{"compound": "NaCl-type RbH", "system": "+0.75% equibiaxial strain in (001)", "lab value": "unstrained RbH (Fm-3m): volume 27.35 Å³/atom (298 K, diffraction)", "method": "vdW-DF-cx", "volume [Å3/atom]": 27.3}
{"compound": "tetragonal ThIr2Si2 (thorium iridium silicide)", "space_group": "P4/nmm, no. 129", "method": "r2SCAN", "volume [Å3/atom]": 17.3}
{"compound": "monoclinic Sc2GaAlO6 (scandium gallium aluminum oxide)", "space_group": "Cm, no. 8", "method": "r²SCAN+D3(BJ)-ATM", "volume [Å3/atom]": 10.9}
{"compound": "rhombohedral WNbC2 (tungsten niobium carbide)", "space_group": "R-3m, no. 166", "method": "PBEsol", "volume [Å3/atom]": 10.7}
{"compound": "rhombohedral intermetallic Mn2Co4GaPb", "space_group": "R-3m, no. 166", "method": "PBEsol", "volume [Å3/atom]": 12.4}
{"compound": "B2 NbRu", "space_group": "Pm-3m", "lab value": "volume 16.14 Å³/atom (diffraction)", "method": "RPBE", "volume [Å3/atom]": 16.2}
{"compound": "hexagonal RbYMn2O6 (rubidium yttrium manganese oxide)", "space_group": "P-6m2, no. 187", "method": "PBE", "volume [Å3/atom]": 12.4}
{"compound": "RbSnBr3", "space_group": "Pm-3m", "system": "at 2 GPa", "method": "LDA", "volume [Å3/atom]": 33.5}
{"compound": "tetragonal Bi2CdO4 (bismuth cadmium oxide)", "space_group": "I4/mmm, no. 139", "system": "P = 4 GPa", "lab value": "Bi2CdO4 (I41/amd) at ambient pressure: volume 17.49 Å³/atom (293 K, diffraction)", "method": "SevenNet-0 (machine-learned potential)", "volume [Å3/atom]": 14.9}
{"compound": "rhombohedral intermetallic Ta3Ni8Al", "space_group": "R3m, no. 160", "method": "PBEsol", "volume [Å3/atom]": 12.3}
{"compound": "zinc-blende CdSe", "space_group": "F-43m, no. 216", "lab value": "CdSe (P63mc): volume 28.05 Å³/atom (diffraction)", "method": "PBE", "volume [Å3/atom]": 29.8}
{"compound": "monoclinic Ta2Nb3N5 (tantalum niobium nitride)", "space_group": "Cm, no. 8", "system": "+2% equibiaxial strain in (001)", "method": "PBE", "volume [Å3/atom]": 11.3}